DFT results

InAlPAs (R3m) / HSE06 / calculated band gap: 1.56 eV
rock-salt titanium carbide (Fm-3m), at a pressure of 12 GPa / LDA / calculated band gap: 0.00 eV
CuCrTiS<sub>4</sub> (copper chromium titanium sulfide) (Ima2) / PBEsol / calculated band gap: 0.00 eV
spinel zinc gallate, uniaxially strained by +1.2% along [111] / HSE06@PBE / calculated band gap: 4.20 eV
silver sulfide (Ag<sub>2</sub>S) (Cmcm), under biaxial strain of -1% in the (001) plane / HSE06 / calculated band gap: 2.23 eV [lab value: unstrained Ag2S (P21/c): band gap 1.03 eV]
CdZnTe<sub>2</sub> (cadmium zinc telluride) (R3m) / HSE06@PBE / calculated band gap: 1.34 eV
Ba4Ti2PtO10 (Cmce) / r2SCAN / calculated band gap: 2.43 eV
PbZn2N2 (P-3m1) / PBE / calculated band gap: 0.00 eV
scandium tantalate (ScTaO<sub>4</sub>) (P-4m2) / HSE06 / calculated band gap: 4.07 eV
beta-lead fluoride, under biaxial strain of -2.4% in the (001) plane / HSE06@PBE / calculated band gap: 5.55 eV [lab value: unstrained PbF2 (CaF2 type, Fm-3m): band gap 5.0 eV (approximate)]
Hf<sub>4</sub>Se<sub>3</sub>S<sub>5</sub> (Cm) / PBE+D3(BJ) / calculated band gap: 0.61 eV
rock-salt potassium chloride (Fm-3m) / PBEsol / calculated band gap: 5.09 eV [lab value: band gap 8.6 eV (rocksalt, 80 K, direct, Γ15(3/2)-Γ1 interband threshold, optical absorption)]
tetragonal BaSrHf2O6 (P4/mmm, no. 123), P4/mmm chemical order, 33% hetero-pairs / PBE / calculated band gap: 3.69 eV
Mg3Cu3As4 (P-43m), +2% biaxial strain in the (001) plane / PBE / calculated band gap: 0.00 eV
K<sub>4</sub>ZnP<sub>2</sub> (potassium zinc phosphide) (R-3m), shear strain of +1.5% between the [0001] and [1-100] directions / r2SCAN / calculated band gap: 1.34 eV
intermetallic HgIn<sub>5</sub> (P-6m2) / r2SCAN / calculated band gap: 0.00 eV
SrCu<sub>2</sub>O<sub>2</sub> (strontium copper oxide) (I4<sub>1</sub>/amd) / revPBE / calculated band gap: 1.83 eV [lab value: band gap 3.3 eV (298 K)]
zirconium titanate (ZrTiO<sub>4</sub>) (Cmmm) / mBJ / calculated band gap: 2.85 eV [lab value: ZrTiO4 (alloy, Pbcn): band gap 3.65 eV (diffuse reflectance at room temperature)]
NaZnHF<sub>2</sub> (Pmmm), at a pressure of 5 GPa / HSE06@PBE / calculated band gap: 4.59 eV
MgSn3 (P63/mmc) / PBE+D3 / calculated band gap: 0.00 eV
NbRuO<sub>4</sub> (niobium ruthenium oxide) (P2<sub>1</sub>/c), at a pressure of 4 GPa / vdW-DF-cx / calculated band gap: 0.00 eV
VZrS2Se2 (P-3m1) / WC / calculated band gap: 0.00 eV
germanium carbide (GeC) (R-3m), at a pressure of 3 GPa / GFN1-xTB (tight binding) (remark: doubtful: it relaxed to a cell whose proportions differ from the given one's by over 8%) / calculated band gap: 1.38 eV
intermetallic MnCo<sub>2</sub>NiAl<sub>4</sub> (Cmmm), Cmmm site ordering, fraction of unlike pairs = 43% / WC / calculated band gap: 0.00 eV